1. Zn5S2SeTe2 (R3m, #160): MACE-MPA-0+D3(BJ) (machine-learned potential) (remark: without LO-TO splitting) highest phonon wavenumber at q = 0 (without LO–TO splitting) 313 cm⁻¹
2. BaLa2SnO6 (R3), +3% uniaxial strain along [0001], other dimensions held: r2SCAN meta-GGA (remark: without LO-TO splitting) highest phonon wavenumber at q = 0 (without LO–TO splitting) 554 cm⁻¹
3. ReSi (P2_13, #198): r2SCAN meta-GGA (remark: without LO-TO splitting) highest phonon wavenumber at q = 0 (without LO–TO splitting) 447 cm⁻¹
4. Na2PdF3Br (Amm2, #38): r2SCAN meta-GGA (remark: without LO-TO splitting) highest phonon wavenumber at q = 0 (without LO–TO splitting) 521 cm⁻¹
5. BaSrGe4As4 (P2/m, #10): rVV10 (remark: without LO-TO splitting) highest phonon wavenumber at q = 0 (without LO–TO splitting) 202 cm⁻¹
6. SrCaAg2Zn2Si4 (C222, #21): HSE06 hybrid DFT (remark: without LO-TO splitting) highest phonon wavenumber at q = 0 (without LO–TO splitting) 440 cm⁻¹
7. CuAgZnTiS4 (I-4, #82): GGA-PBEsol (remark: without LO-TO splitting) highest phonon wavenumber at q = 0 (without LO–TO splitting) 405 cm⁻¹
8. Ba2IrZnO6 (Fm-3m, #225), biaxially strained by +1% in the (001) plane: r2SCAN meta-GGA (remark: not the ground state; without LO-TO splitting) highest phonon wavenumber at q = 0 (without LO–TO splitting) 727 cm⁻¹
9. CaAlIn5 (P4/mmm): GGA-PBEsol (remark: without LO-TO splitting) highest phonon wavenumber at q = 0 (without LO–TO splitting) 231 cm⁻¹
10. Ir3Pb2Al (P4/mmm, #123), constrained to the Ir3Ga2Al lattice: HSE06 hybrid DFT (remark: without LO-TO splitting) highest phonon wavenumber at q = 0 (without LO–TO splitting) 391 cm⁻¹
11. K2BaPtO4 (I-4m2, #119): MACE-MPA-0 (machine-learned potential) (remark: without LO-TO splitting) highest phonon wavenumber at q = 0 (without LO–TO splitting) 609 cm⁻¹
12. LaMgZn2Al2 (P-3m1, #164): GGA-PBEsol (remark: without LO-TO splitting) highest phonon wavenumber at q = 0 (without LO–TO splitting) 297 cm⁻¹
13. Ag2InScO4 (P-3m1, #164): GGA-PBEsol (remark: without LO-TO splitting) highest phonon wavenumber at q = 0 (without LO–TO splitting) 659 cm⁻¹
14. ZrTe2S (P2_1/m, #11), constrained to the TiTe2S lattice: r2SCAN+D3(BJ) (remark: without LO-TO splitting) highest phonon wavenumber at q = 0 (without LO–TO splitting) 328 cm⁻¹
15. SiC (I2_12_12_1, #24), biaxially strained by -1% in the (001) plane: r2SCAN meta-GGA (remark: without LO-TO splitting) highest phonon wavenumber at q = 0 (without LO–TO splitting) 850 cm⁻¹; vs experimental value: unstrained SiC (3-layer polytype, F-43m): highest zone-centre phonon = 795 cm⁻¹ (Raman)
16. ZnTe, uniaxial strain ∥ [111]: -1.6%: GGA-PBEsol (remark: without LO-TO splitting) highest phonon wavenumber at q = 0 (without LO–TO splitting) 187 cm⁻¹; vs experimental value: unstrained ZnTe (zinc blende, F-43m): highest zone-centre phonon = 177 cm⁻¹ (single crystal, 300 K, off-resonance Raman)
17. L10 CoPt (P4/mmm), +2.4% uniaxial strain along [110]: BEEF-vdW (remark: without LO-TO splitting) highest phonon wavenumber at q = 0 (without LO–TO splitting) 202 cm⁻¹
18. CaSc2Ir3 (P4/mmm): SOGGA (remark: without LO-TO splitting) highest phonon wavenumber at q = 0 (without LO–TO splitting) 327 cm⁻¹
19. WMoSi2C4 (P3m1, #156), +2% strain along the [0001] axis, no transverse cell relaxation: r2SCAN meta-GGA (remark: without LO-TO splitting) highest phonon wavenumber at q = 0 (without LO–TO splitting) 782 cm⁻¹
20. As3AlN4 (R3m, #160): r2SCAN meta-GGA (remark: without LO-TO splitting) highest phonon wavenumber at q = 0 (without LO–TO splitting) 972 cm⁻¹
21. BiSbTe3 (P2_1/m, #11): GGA-PBEsol (remark: without LO-TO splitting) highest phonon wavenumber at q = 0 (without LO–TO splitting) 164 cm⁻¹; vs experimental value: BiSbTe3 (alloy, R-3m): highest zone-centre phonon = 155.5 cm⁻¹ (Raman)
22. thortveitite (Sc2Si2O7) (C2/m), -1.5% biaxial strain in the (100) plane: r2SCAN meta-GGA (remark: without LO-TO splitting) highest phonon wavenumber at q = 0 (without LO–TO splitting) 1160 cm⁻¹
23. Cu2Al2Se3Te (C2, #5): PET-MAD-S 1.6 (machine-learned potential) (remark: without LO-TO splitting) highest phonon wavenumber at q = 0 (without LO–TO splitting) 350 cm⁻¹
24. MnGa (Pm-3m, #221): SevenNet-0 (machine-learned potential) (remark: without LO-TO splitting) highest phonon wavenumber at q = 0 (without LO–TO splitting) 176 cm⁻¹